Simulation summary

RbAlPH (11-20) surface [P6_3mc], 7.9 Å thick layer | HSE03 | calculated minimum direct energy gap 2.376 eV
WMo2S5Te [Cm], two-dimensional structure, 1L nanosheet | HSE06+D3(BJ) | calculated minimum direct energy gap 2.048 eV
HfTiSnS6 [R3], two-dimensional structure, 2 monolayers | MS1 (remark: doubtful: the cells may differ in a second way, such as a distortion that only some of them made, so their differences needn't come from the stated change) | calculated minimum direct energy gap 1.337 eV
MgCd2Te3 (010) surface [Cc], 13.7 Å thick layer | HSE | calculated minimum direct energy gap 2.401 eV
MgS2 (11-20) surface [R-3m], 9.8 Å thick layer | r2SCAN+D4 | calculated minimum direct energy gap 1.630 eV
Cs2SrSn2S4 (110) surface [C2/m], 7.9 Å thick layer | HSE | calculated minimum direct energy gap 2.238 eV
Ag2CdGeS4 (100) surface [I-42m], 8.4 Å thick layer | HSE | calculated minimum direct energy gap 1.499 eV [lab value: bulk Ag2CdGeS4 (Pna21): optical gap 2.32 eV (at an unstated temperature, by diffuse reflectance spectroscopy)]
Zn5S2SeTe2 [R3m] | r2SCAN+SOC | calculated minimum direct energy gap 0.531 eV